Calculated properties

At the r2SCAN level, the (001) surface of BiAsS₃ [Pnma] (d_slab = 6.5 Å) shows a specific surface energy of 0.2 J/m2.
According to HSE06, a chromium atom occupying a vanadium lattice site (site 2 of 2) in V₄InC₂As [P-6m2] (1/16 substitution) has an electronic density of states near the Fermi level (within about 0.4 eV) of 0.445 states/eV per atom.
At the rVV10 level, Bi₂CN₁₇ [P1] (intermediate pair configuration) shows a net μ_spin per cell of 2 μ_B and a maximum atom-resolved spin moment of 0.351 μ_B.
According to PBEsol, Mg3VRh4 [P4/mmm] has a shear sound speed (polycrystalline) of 2.872 km s⁻¹ and a Debye temperature ΘD from the average sound velocity of 394.1 K.
At the BEEF-vdW level, MnCo₂Al₄ [R-3m] shows an electronic density of states near the Fermi level (within about 0.4 eV) of 0.467 states/eV per atom and a maximum atom-resolved spin moment of 2.770 μ_B.
At the r2SCAN level, CaBe2N2 [I4/mcm] shows a volume per atom of 10 Å³/atom. In the lab, it shows a volume of 10.64 Å³/atom (diffraction).
At the HSE06 level, Ba₂CuH₆ [I4/mmm] shows a calculated bandgap of 0.0 eV.
At the SevenNet-0 (machine-learned potential) level, HfAg₅ [P4/mmm] shows a volume per atom of 19 Å³/atom.